Simulation summary

Crystal & Space group & Case & Theory & Remark & Result & experimental value \\
\hline
orthorhombic Al$_3$La$_2$O$_9$Y & Cmmm & under 12 GPa pressure & PBEsol & - & cell volume per atom 9.9 A^3/atom & - \\
cubic BaO$_3$Sn & Pm$\bar{3}$m & initial space group Amm2 & HSE06@PBE & - & calculated minimum direct energy gap 2.947 eV & smallest direct gap 3.5 eV (cubic perovskite, approximate) \\
hexagonal Al$_5$Mo & P6$_3$22 & - & PBEsol & - & formation enthalpy -0.24 eV per atom & - \\
BrClCo & - & two-dimensional (2D) nanosheet, both in-plane lattice constants changed by +1.5% & r2SCAN & - & valence band maximum below the vacuum level 6.82 eV & - \\
tetragonal Au$_2$BKN$_2$ & I4/mmm & - & PBE+D3 & - & calculated VBM–CBM gap 0.00 eV & - \\
Fe3Co2Ni3 & P-4m2 & - & EAM (force field) & - & cell volume per atom 11.2 A^3/atom & - \\
SiO2 & I4/mmm & +1% biaxial strain in the (001) plane & r2SCAN & - & cell volume per atom 17.6 A^3/atom & unstrained SiO2 (P3121): volume 12.62 Å³/atom (diffraction) \\
1T-Se$_2$Sn & P$\bar{3}$m1 & -1% biaxial strain parallel to (0001) & PBEsol+D3(BJ) & doubtful: the gap is so narrow that the bands may be crossed or inverted & calculated minimum direct energy gap 0.929 eV & unstrained Se2Sn (P-3m1): smallest direct gap 1.62 eV (optical measurement) \\
monoclinic AlO$_3$Sc & C2/m & - & WC & - & calculated minimum direct energy gap 4.001 eV & - \\
trigonal FeI$_2$ & P$\bar{3}$m1 & +3% biaxial strain parallel to (0001) & rev-vdW-DF2 & - & net spin moment 0.00 Bohr magnetons per atom & - \\
Ruddlesden-Popper O$_4$Sr$_2$Zr & - & - & PET-OMat-S (machine-learned potential) & - & cell volume per atom 15.8 A^3/atom & - \\
orthorhombic AgCdO$_4$V & Pnma & -3.6% strain along the [001] axis, no transverse cell relaxation & LAK & - & conduction-band effective mass 0.98 m₀ & - \\
rhombohedral Cd$_2$SeTe & R3m & - & MACE-MPA-0 (machine-learned potential) & - & K$_0$ 36 GPa & - \\
orthorhombic GePt$_2$Si & Pmn2$_1$ & +0.5% biaxial strain parallel to (010) & PET-OMat-S (machine-learned potential) & - & strain energy 0.432 meV/atom; mean in-plane stress σ$_∥$ (positive = tensile) 0.840 GPa & - \\
LaYGeI2 & R3m & - & HSE06 & - & calculated minimum direct energy gap 0.887 eV & - \\
cubic Ga & I$\bar{4}$3d & -0.8% strain applied along the [111] axis & r2SCAN & - & cell volume per atom 17.8 A^3/atom & unstrained Ga (Cmcm): volume 18.63 Å³/atom (220 K, diffraction) \\
hexagonal NbS$_8$W$_3$ & P$\bar{6}$m2 & +2% strain applied along the [0001] axis & r2SCAN & - & density of electronic states g(E) within roughly 0.4 eV on either side of the Fermi level 0.183 states/eV per atom & - \\
Co2P & Fm-3m & +1.5% biaxial strain in the (001) plane & LDA & - & lowest zone-centre optic mode frequency (negative when imaginary) 303.0 1/cm & - \\
trigonal MoSTe$_3$W & P3m1 & - & PBE & - & calculated minimum direct energy gap 0.397 eV & - \\
InB2N3 & P3m1 & - & rev-vdW-DF2 & - & cell volume per atom 10.8 A^3/atom & - \\
MoO$_6$Te & - & two-dimensional (2D) nanosheet, both in-plane lattice constants changed by +1.5% & PBEsol & - & average nearest-neighbor distance 1.819 Å; vertical height h between the lowest and highest atoms 6.248 Å; longest Te–neighbour distance in the first coordination sphere 2.002 Å & - \\
NbN & Fm-3m & on the lattice of HfN & PBEsol & without LO-TO splitting & top zone-centre optical mode 308 1/cm & - \\
hexagonal AsBeNa & P6$_3$/mmc & input structure in space group P63mc & AM05 & - & cell volume per atom 18.4 A^3/atom & volume 18.85 Å³/atom (diffraction) \\
tetragonal Mg$_5$S$_6$Zn & P4/mmm & - & PBEsol & - & G$_{VRH}$ 54.61 GPa; E$_{VRH}$ 133.9 GPa; elastic stiffness coefficient c$_{11}$ 154.6 GPa; elastic stiffness coefficient c$_{12}$ 44.49 GPa; elastic stiffness coefficient c$_{13}$ 45.40 GPa & - \\
CoPt4Ni3 & P4mm & - & PET-OMat-S (machine-learned potential) & - & formation enthalpy -0.05 eV per atom & - \\
AlGaAs2 & P-4m2 & -0.8% biaxial strain in the (001) plane & PBEsol & doubtful & mean high-frequency relative permittivity 11.60; isotropically averaged refractive index n(λ → ∞) 3.405 & - \\
rhombohedral AlInO$_3$ & R3c & +2.25% biaxial strain parallel to (0001) & SevenNet-0 (machine-learned potential) & - & lowest zone-centre optic mode frequency (negative when imaginary) 131.4 1/cm & - \\
orthorhombic Al$_2$AsB$_2$N$_3$ & Pmm2 & - & rev-vdW-DF2 & without LO-TO splitting & top zone-centre optical mode 1429 1/cm & - \\
trigonal Ge$_3$Si & P3m1 & - & r2SCAN & doubtful: it includes the strain energy of another functional's geometry & formation enthalpy 0.03 eV per atom & - \\
La2YAlO6 & P4/mmm & - & MACE-MPA-0 (machine-learned potential) & without LO-TO splitting & top zone-centre optical mode 795 1/cm & - \\
tetragonal CGe$_3$ & P$\bar{4}$m2 & - & PBEsol & - & formation enthalpy 0.52 eV per atom & - \\
rhombohedral FeNi & R$\bar{3}$m & - & PBEsol & - & cell length a 2.472 Å; lattice parameter c 12.21 Å; D$_{calc}$ 8.832 g/cm^3; average nearest-neighbor distance 2.472 Å & FeNi (tetrataenite, P4/mmm): density 8.275 g/cm³ (calculated from cell) \\